Calculated properties

Calculations on MgPt2Al in P4/mmm (on the lattice of MgAu2Al) with LDA yield a D(E) averaged from about 0.2 eV below to about 0.2 eV above E_F of 0.448 states/eV per atom and an average Fermi velocity of 7.117 10⁵ m/s.
With r²SCAN, we obtain for V2Ag3Zn in P4/mmm (in the unit cell of V2Pt3Zn) a D(E) averaged from about 0.2 eV below to about 0.2 eV above E_F of 0.865 states/eV per atom, a directionally averaged bare plasma frequency of 5.486 eV, an ω_p (basal plane) of 6.162 eV, an ω_p ∥ c of 3.789 eV, a ρ_0λ averaged over transport directions of 8.057 10⁻¹⁶ Ω m² and an ab-plane ρ × λ of 6.201 10⁻¹⁶ Ω m².
With r²SCAN, we obtain for Ti4AlGeN2 in P-6m2 a phonon-limited basal-plane resistivity at 300 K of 17.73 μΩ-cm, a c-axis resistivity due to electron-phonon scattering at 300 K of 46.22 μΩ-cm, an electron-phonon coupling parameter of 0.329 and a conduction-electron mean free path at 300 K of 6.467 nm.
Calculations on rhombohedral Sb (biaxially strained by -1.5% in the (10-10) plane) with HSE12s yield a D(E) averaged from about 0.2 eV below to about 0.2 eV above E_F of 0.055 states/eV per atom, a strain energy per atom of 2.766 meV/atom and a mean in-plane stress (negative in compression) of -0.894 GPa.
With TM, we obtain for Ag3PS4 in I-42m a heat of formation of -0.12 eV per atom.
Calculations on NaRa2O6Br in Fm-3m with PBEsol yield a lowest Γ-point phonon frequency excluding acoustic modes (imaginary reported as negative) of 91.37 cm-1.
Calculations on ordered Hf0.5Zr0.5Ta2 in F-43m with PET-OMat-S (machine-learned potential) yield a cell volume per atom of 20.1 Å³/atom.
Calculations on Ti3Fe in Immm with LDA yield a D(E) averaged from about 0.2 eV below to about 0.2 eV above E_F of 1.058 states/eV per atom and an average Fermi velocity of 2.543 10⁵ m/s.
Calculations on MoTa3 in Immm (pressure: 8 GPa) with LDA yield a cell volume per atom of 16.1 Å³/atom.
Experiment gives unstrained MoN (P63mc) a volume of 10.01 Å³/atom (diffraction). With HSE06, we obtain for MoN in P63/mmc (uniaxial strain ∥ [0001]: +0.75%) a cell volume per atom of 9.8 Å³/atom.
Calculations on Ca2MgTe3 in P-3m1 with PBEsol yield a directionally averaged hole effective mass (harmonic mean) of 0.325 m₀, a G_Hill of 25.78 GPa, an isotropic Young's modulus in the Voigt–Reuss–Hill (VRH) scheme of 64.57 GPa, an elastic stiffness c11 of 75.13 GPa and an elastic stiffness c12 of 25.50 GPa.
Calculations on ordered Cd0.25Mg0.75S0.5Te0.5 in Pm with HSE06 yield a theoretical smallest direct gap of 1.848 eV.
With r²SCAN, we obtain for hexagonal ZnTiO3 a cell volume per atom of 10.3 Å³/atom.
Experimentally, unstrained BaSi2 (Pnma) has a volume of 29.03 Å³/atom (diffraction). Calculations on orthorhombic BaSi2 in Pnma (uniaxial strain ∥ [010]: -3%) with CHGNet 0.3.0 (machine-learned potential) yield a cell volume per atom of 29.5 Å³/atom.
When unstrained MgF2 (rutile, P42/mnm) is measured, the highest zone-centre phonon is 511.2 cm⁻¹ (single crystal, 300 K, Raman spectroscopy). With PBEsol, we obtain for rutile MgF2 (+4.5% shear deformation between [001] and [110]) (remark: without LO-TO splitting) a highest phonon wavenumber at q = 0 (without LO–TO splitting) of 508 cm-1.
Calculations on CoPt3O6 in Cmmm (pressure: 2 GPa) with r²SCAN+rVV10 (remark: not the ground state) yield a cell volume per atom of 10.9 Å³/atom.
With r²SCAN, we obtain for Ca2Nb2O7 in C2/m a θ_D from elastic constants of 387.7 K.
With r²SCAN, we obtain for K3WS4 in I-43m a cell volume per atom of 28.5 Å³/atom.
Calculations on Sn4SeS5 in Pm with rVV10 yield a heat of formation of -0.48 eV per atom.
Calculations on ordered InTe0.5Se0.5 in Cm with MACE-MPA-0+D3(BJ) (machine-learned potential) (remark: doubtful: it relaxed to a cell whose proportions differ from the given one's by over 8%; without LO-TO splitting) yield a highest phonon wavenumber at q = 0 (without LO–TO splitting) of 189 cm-1.
With PET-OMat-S (machine-learned potential), we obtain for Ca2Bi3 in Immm a lowest Γ-point phonon frequency excluding acoustic modes (imaginary reported as negative) of 28.18 cm-1.
Calculations on Nb3C2 in R-3c with HSE06 yield a cell volume per atom of 12.8 Å³/atom.
Calculations on Ba2Sb in Fm-3m (in the unit cell of Ba2As) with r²SCAN+D3(BJ) yield a theoretical energy band gap of 0.00 eV.
Calculations on RuRh7 in Fm-3m (in the unit cell of RuPt7) with r²SCAN yield a resistivity ρ at 300 K of 12.8 μΩ-cm.
Calculations on LiIn4F5 in I4/m with r²SCAN (remark: doubtful) yield a direction-averaged optical dielectric constant of 6.624 and an orientationally averaged refractive index in the long-wavelength limit of 2.574.
With vdW-DF2, we obtain for Pb2AlTaO6 in Fm-3m a cell volume per atom of 13.0 Å³/atom.
Calculations on LuCuSnS3 in P21/m with HSE06 yield a theoretical smallest direct gap of 2.403 eV and a directionally averaged hole effective mass (harmonic mean) of 0.615 m₀.
Calculations on Ti3AuN in Pm-3m (biaxially strained by +1% in the (001) plane) with HISS yield a theoretical energy band gap of 0.00 eV.
With r²SCAN+D3(BJ), we obtain for MgIn2Se4 in I-4 (remark: doubtful: it includes the strain energy of another functional's geometry) a heat of formation of -0.92 eV per atom.
With GFN1-xTB (tight binding), we obtain for ordered In0.8Ga0.2P0.8As0.2 in I-4m2 (pressure: 1 GPa) (remark: without LO-TO splitting) a highest phonon wavenumber at q = 0 (without LO–TO splitting) of 370 cm-1.
Calculations on HfAl2 in Cmmm with r²SCAN yield a cell volume per atom of 17.5 Å³/atom.
Calculations on TiZnNi6 in Cmmm with HISS yield a D(E) averaged from about 0.2 eV below to about 0.2 eV above E_F of 0.376 states/eV per atom.